Formula  Space group  Case  measured  Method  Remark  Result
YTi3B8  P6/mmm  -  -  r2SCAN  -  density 4.74 g/cm³; energy above competing phases 19 meV/atom; cohesive energy 6.60 eV/atom; states at Fermi level 0.17 per eV per atom
Au2In3Sn  P-4m2  -  -  r2SCAN  -  magnetic moment 0.00 μB per atom
osmium digermanide (OsGe$_2$)  #12  -  -  r2SCAN  -  shear modulus 119 GPa; Young's modulus 293 GPa
MgRhIn2  Fm-3m  -  -  r2SCAN  -  magnetic moment 0.00 μB per atom
YSiBrF4  P21/m  -  -  r2SCAN with independent particles and HSE06's gap, where absorption reaches 1 per μm  -  photon energy at which absorption reaches 1 per μm 3.05 eV
RbKPdP2  Cmcm  (130) surface  -  r2SCAN+rVV10  may be polar  surface energy 0.57 J/m²
α-PbO2-type germanium(IV) oxide  -  temperature: 300, bands: hse06, carriers: electrons, doping: 19  -  AMSET (r2SCAN's bands fitted to HSE06's, without spin-orbit coupling)  -  Seebeck coefficient with 10¹⁹ electrons per cm³ at 300 K by AMSET -109 μV/K; peak power factor with electrons at 300 K by AMSET 4.5 μW/(cm K²); peak power factor with electrons at 300 K by AMSET along the best axis 4.7 μW/(cm K²); ratio of the best axis's peak power factor with electrons at 300 K by AMSET to the worst axis's at that doping 1.1; peak figure of merit with electrons at 300 K for an assumed lattice 0.13
orthorhombic TiMgSb2O8  Cmmm  temperature: 300, grain: 20  -  Boltzmann equation in PET-MAD, on a structure that the potential relaxed and DFT didn't  -  mean lattice thermal conductivity at 300 K by the Boltzmann equation in a learned potential 22.07 W/(m K); lattice thermal conductivity in its best direction at 300 K by the Boltzmann equation in a learned potential 28.96 W/(m K); lattice thermal conductivity in its worst direction at 300 K by the Boltzmann equation in a learned potential 15.15 W/(m K); ratio of the best direction's lattice thermal conductivity to the worst's at 300 K by the Boltzmann equation in a learned potential 1.91; mean lattice thermal conductivity with one isotope of each element at 300 K by the Boltzmann equation in a learned potential 22.32 W/(m K); mean width of the phonons, as a share of their frequency, at 300 K by the Boltzmann equation in a learned potential 1.15 %
Cs$_4$SnO$_4$  #218  temperature: 300  -  Boltzmann equation in r2SCAN  -  mean width of the phonons, as a share of their frequency, at 300 K by the Boltzmann equation in r2SCAN 15.50 %
Ge$_5$S$_6$  #12  -  -  r2SCAN+D4  -  bulk modulus 22 GPa
MgHfAgB$_3$  #166  -  -  r2SCAN  -  volume 12.0 Å³ per atom
iron orthotantalate (FeTaO$_4$)  #14  (011) slab  -  r2SCAN+U  -  surface energy 0.84 J/m²
InSe  Cc  -  -  r2SCAN  -  volume 31.1 Å³ per atom
In$_3$AlGeSiAs$_4$  #31  -  -  r2SCAN+rVV10  -  magnetic moment 0.00 μB per atom
ordered Ga$_{0.5}$Al$_{0.5}$N  #156  -  -  r2SCAN  -  shear modulus 122 GPa; Young's modulus 306 GPa
Ti$_5$V$_2$O$_{13}$  #2  -  -  r2SCANh  -  calculated band gap 1.65 eV
Ag$_3$In$_2$V$_3$O$_{12}$  #230  -  -  r2SCAN+U  -  magnetic moment 0.00 μB per atom
MgAgAs-type YAuPb  -  -  volume = 25.39 Å³/atom (diffraction)  r2SCAN+rVV10  -  volume 25.8 Å³ per atom
KBa$_2$CrNbReO$_9$  #156  double counting: following, bands: r2scan, kelvin: 600  -  r2SCAN+DMFT at 600 K  sensitive to the assumed scattering  paramagnet's power factor at 600 K by DMFT 2.6 μW/(cm K²)
Ta3W2B5  C2/c  -  -  r2SCAN  -  formation energy -0.69 eV per atom
LaO$_2$  #139  -  -  r2SCAN  -  formation energy -2.89 eV per atom
Mg4P6N12Te  I-43m  (321) surface  -  r2SCAN  may be polar  surface energy 2.06 J/m²
Cu$_2$MgGeTe$_4$  #121  (001) slab  -  r2SCAN+rVV10  -  ionization energy 4.91 eV
BaSnGeSbAs  #25  -  -  HSE06  -  magnetic moment 0.00 μB per atom
La$_3$Sm$_9$Sc$_7$Ga$_9$Al$_3$SbO$_{48}$  #146  -  -  r2SCAN  -  formation energy -3.25 eV per atom
GeSi5  I-4m2  -  -  r2SCAN+rVV10  -  shear modulus 67 GPa; Young's modulus 162 GPa
LiBa$_6$ScTe$_4$S$_6$  #147  temperature: 600, bands: hse06, carriers: electrons, doping: 19  -  strained cells' levels (r2SCAN, without spin-orbit coupling)  -  electrons' deformation potential 3.4 eV
WSi$_2$As$_4$  #187  -  -  r2SCAN  -  density 5.64 g/cm³; energy above competing phases 52 meV/atom; cohesive energy 4.19 eV/atom
Be$_4$SiAs$_2$Se$_3$  #119  -  -  HSE06  -  calculated least direct gap 2.23 eV
Ac4Cd3In5  P3m1  -  -  PBEsol  -  magnetic moment 0.00 μB per atom
copper(II) metasilicate (CuSiO$_3$)  #62  -  -  r2SCAN+U  -  density 4.49 g/cm³; energy above competing phases 89 meV/atom
LiTlS  R-3m  -  -  vdW-DF-cx  -  calculated band gap 0.86 eV